strontium tin hafnium oxide Sr2SnHfO6 in P4/mmm, No. 123, under 8 GPa
functional: PBEsol
volume per atom: 13 Å³/atom

Te in Pm-3m, started as R-3m
functional: LDA
volume per atom: 31 Å³/atom
expt.: Te (P3121): volume = 33.99 Å³/atom (diffraction)